Crystal, Space group, Case, experiment, Method, Remark, Result
monoclinic potassium tantalum niobium oxide K2TaNbO6, "Pm, #6", "-4.5% (001) biaxial strain, out-of-plane dimension fixed", -, PET-MAD-S 1.6+D3(BJ) (machine-learned potential), -, strain energy per atom 72.46 meV per atom; mean in-plane stress (negative in compression) -23.75 GPa
rhombohedral intermetallic Ni3CuAl4, "R-3m, #166", -, -, r2SCAN meta-GGA, -, DOS within ~0.2 eV of EF 0.326 states/eV per atom
tetragonal intermetallic Zr2Rh, "I4/mcm, #140", -, -, revTPSS, doubtful: it includes the strain energy of another functional's geometry, formation energy per atom -0.5 eV/atom
trigonal magnesium tin nitride (MgSnN2), "P3m1, #156", -, "MgSnN2 (alloy, Fm-3m): band gap = 2.3 eV", PBE+D3, -, computed bandgap 0.0 eV
cubic ordered InSb0.25P0.75, "P-43m, #215", +1.5% (001) biaxial strain, -, PET-OMAD-S (machine-learned potential), -, strain energy per atom 2.809 meV per atom; mean in-plane stress (negative in compression) 1.049 GPa
monoclinic Ga3In4As3Sb4, "Cm, #8", under an applied pressure of 1.5 GPa, -, mBJ, -, computed minimum direct band gap 0.575 eV
tetragonal molybdenum cobalt silicide MoCoSi4, "P4/mmm, #123", -, -, SevenNet-l3i5 (machine-learned potential), -, lowest ω_opt(Γ) (< 0 if imaginary) 173.5 1/cm
zinc-blende indium(III) antimonide, "F-43m, #216", -, bulk modulus = 47.4 GPa (zincblende), PET-MAD-S 1.6 (machine-learned potential), -, K0 44 GPa
rhombohedral Sr2BN2Br, "R-3m, #166", -2% (0001) biaxial strain, -, DFT (PBEsol), without LO-TO splitting, highest-frequency Γ mode without LO–TO splitting 1743 1/cm
monoclinic TaSSe, "C2, #5", -, -, PBE+D3(BJ), -, DOS within ~0.4 eV of EF 0.448 states/eV per atom; ΔE vs. R3m order -2.294 meV per atom
orthorhombic cesium potassium nickel oxide CsK2Ni2O4, "Cmcm, #63", -, -, PBE+U, -, volume 18 Å³ per atom
rhombohedral intermetallic RuNi, "R-3m, #166", "+1.6% (0001) biaxial strain, out-of-plane dimension fixed", -, PW91, -, DOS within ~0.2 eV of EF 1.498 states/eV per atom; average vF 3.417 10⁵ m/s; strain energy per atom 12.05 meV per atom; mean in-plane stress (negative in compression) 9.005 GPa
trigonal gold chromium selenide AuCrSe2, "P-3m1, #164", -, -, r2SCAN meta-GGA, -, DOS within ~0.2 eV of EF 0.214 states/eV per atom; average vF 4.106 10⁵ m/s; degree of spin polarisation around EF 39.54 %; largest single-site spin moment (m_max) 3.313 μB
hexagonal ordered Zr0.5Ti0.5N, "P-6m2, #187", -1.5% (0001) biaxial strain, -, SCAN, -, volume 11 Å³ per atom
m-lithium metazirconate, -, +3% (001) biaxial strain, -, RPBE, -, electron effective mass m* 0.84 m_e
cubic intermetallic Ni3Pd, "Pm-3m, #221", lattice fixed to that of PdPt3, -, DFT (PBEsol), doubtful, average vF 1.842 10⁵ m/s